Computed values

When CaMgTi2O6 (space group Pmn21) is calculated with B1WC, the calculated Eg (direct) is 3.887 eV.
When TlSrF3 (space group Pm-3m) is calculated with mBJ+SOC, the calculated Eg (direct) is 5.942 eV.
We ran HSE06+D3 on C38H52N2O2 (space group P-1) and found that its calculated Eg (direct) is 2.920 eV.
We ran DSH on Tl2SeCl4Br2 (space group I4/mmm) (under biaxial strain of +1.5% in the (001) plane) and found that its calculated Eg (direct) is 3.950 eV.
We ran LDA on Ti2Cl3Br3 (space group Amm2) (remark: doubtful: the gap is so narrow that the bands may be crossed or inverted) and found that its calculated Eg (direct) is 0.048 eV.
When β-dialuminium titanium pentaoxide (uniaxially strained by +2% along [001], zero transverse strain) is calculated with HSE, the calculated Eg (direct) is 4.974 eV.
When Hf3SnS7Se (space group P3m1) is calculated with B3PW91, the calculated Eg (direct) is 2.607 eV and the median optical transition energy is 6.462 eV.
When C6H16ClIN2Zn (space group C2/c) (at 3 GPa) is calculated with HSE06+D3(BJ), the calculated Eg (direct) is 6.079 eV.
Experiment gives Zn3P2 (P42/nmc) at ambient pressure a band gap of 1.5 eV. We ran B3LYP on α-Zn3P2 (space group P42/nmc) (at 20 GPa) and found that its calculated Eg (direct) is 1.318 eV.
As measured, SrNbNO2 (alloy, I4/mcm) at ambient pressure has a band gap of 1.9 eV (optical absorption edge). When SrNbNO2 (space group Ima2) (at 15 GPa) is calculated with revM06, the calculated Eg (direct) is 4.157 eV.
When CdHgZn2S4 (space group I-42m) is calculated with HSE, the calculated Eg (direct) is 2.035 eV.
We ran r2SCAN0 on cesium tribromocuprate(II) (space group I4/mmm) (remark: doubtful) and found that its calculated Eg (direct) is 1.287 eV.
When Cs4Au2AsP (space group Amm2) (-1.6% uniaxial strain parallel to [100]) is calculated with M06, the calculated Eg (direct) is 2.120 eV.
When CdHgZn2Te4 (space group Pm) is calculated with GW (G0W0@PBEsol), the calculated Eg (direct) is 1.189 eV.
In experiments on unstrained Cu2CdGeS4 (wurtz-stannite, Pmn21), the band gap is 2.0 eV (300 K, average or recommended value). We ran sX-LDA on wurtzite-stannite copper cadmium germanium sulfide (+1.6% uniaxial strain parallel to [001]) and found that its calculated Eg (direct) is 1.774 eV.
We ran CAM-B3LYP on SrSnOSe2 (space group P212121) and found that its calculated Eg (direct) is 5.249 eV.